Crystal; Space group; Theory; Theoretical band gap [eV]; expt.
Cs2Pb2O3; R3m; r2SCAN+rVV10; 2.99; -
orthorhombic InOCl (indium oxychloride); Pmmn, No. 59; DFT-HSE06; 4.01; -
BiPtNbO5; Pm; DFT-HSE06; 2.44; -
monoclinic HgZn₃Ge₂S₈; C2, No. 5; DFT-HSE06; 3.12; -
AlWO3F3; R3; DFT-r2SCAN; 4.39; -
tetragonal Li₄InI₅; I4/m, No. 87; DFT-HSE06; 2.59; -
rhombohedral Y₂SiCl₂; R3̄m, No. 166; DFT-HSE06; 0.33; -
trigonal Na₃SrNiGe; P3̄m1, No. 164; DFT-r2SCAN; 0.00; -
trigonal BaIr₂AsP; P3₁, No. 144; DFT-HSE06; 0.37; -
Sr2GeO4; Fddd; DFT-HSE06; 5.23; -
hexagonal WMoSe₂S₂; P6̄m2, No. 187; DFT-HSE06; 0.88; WMoSe2S2 (alloy, P63/mmc): optical gap = 1.74 eV (nanostructure, UV-Vis absorbance)
rhombohedral Ca₂MgWO₆ (calcium magnesium tungstate); R3, No. 146; DD-r2SCANH with spin-orbit coupling; 5.81; -
rhombohedral BaTeO₃ (barium tellurite); R3m, No. 160; DFT-r2SCAN; 2.04; BaTeO3 (P21/m): band gap = 3.7 eV (powder, diffuse reflectance)
Na2BaNb2O7; I4/mmm; DFT-HSE06; 2.83; -
Cs2Cr2O7; Cm; DFT-HSE06; 4.05; -
thortveitite-type scandium pyrogermanate; -; DFT-HSE06; 6.33; -